According to hybrid DFT (HSE06), the (010) orthorhombic strontium palladium oxide Sr2PdO3 surface (space group No. 71) (6.0 Å thick) has an ionization energy of 3.95 eV.

At the PBE0@PBE level, the (010) surface of GeSi2N4 (space group P21/m) (4.5 Å film) shows an ionization energy of 7.16 eV.

According to DFT (LDA), a freestanding sheet of monoclinic tin platinum sulfide SnPtS4 (space group No. 10) (1L) has an ionization energy of 6.24 eV.

According to LAK, the (110) tetragonal lead tin telluride PbSnTe2 surface (space group No. 123) (9.5 Å thick) has an ionization energy of 3.99 eV.

According to PBE+D3(BJ), the (110) B3 aluminium phosphide surface (5.8 Å thick) has an ionization energy of 5.59 eV.

At the PBE+D3(BJ) level, the (110) surface of Si2N2O (space group Cmc21) (4.7 Å film) shows an ionization energy of 6.79 eV.

According to DFT (PBE), the (110) zincblende indium(III) phosphide surface (space group No. 216) (4.2 Å thick) has an ionization energy of 5.41 eV. When it is measured, the ionisation energy is 5.85 eV ((110) face, photoemission).

At the DFT (LDA) level, a sheet of LiOH shows an ionization energy of 5.37 eV.

According to DFT (PBEsol), the (110) zincblende SiGe surface (space group No. 216) (7.9 Å layer with hydrogen surface passivation) has an ionization energy of 4.56 eV.

At the r²SCAN+D3(BJ) level, a sheet of beta-InSe (space group P63/mmc) (2 layers) shows an ionization energy of 5.95 eV.

According to vdW-DF-C09, the (11-20) trigonal scandium gallium nitride ScGaN2 surface (space group No. 156) (5.1 Å thick) has an ionization energy of 4.33 eV.

At the DFT (PBE) level, the (11-20) rhombohedral mercury zinc selenide Hg4ZnSe5 surface (space group No. 160) (4.3 Å thick) shows an ionization energy of 5.38 eV.

According to DFT (PBE), the (010) surface of TiGeO4 (space group Cmmm) (9.6 Å film) has an ionization energy of 7.62 eV.

At the rev-vdW-DF2 level, a freestanding sheet of monoclinic platinum palladium sulfide PtPdS4 (space group No. 10) (2-layer-thick film) shows an ionization energy of 5.77 eV.

According to hybrid DFT (HSE06), the (100) surface of Zn2SeS (space group Pmn21) (7.8 Å film) has an ionization energy of 6.67 eV.

According to hybrid DFT (HSE06), the (010) orthorhombic Zn3Hg2S4Se surface (space group No. 44) (7.9 Å thick) has an ionization energy of 5.85 eV.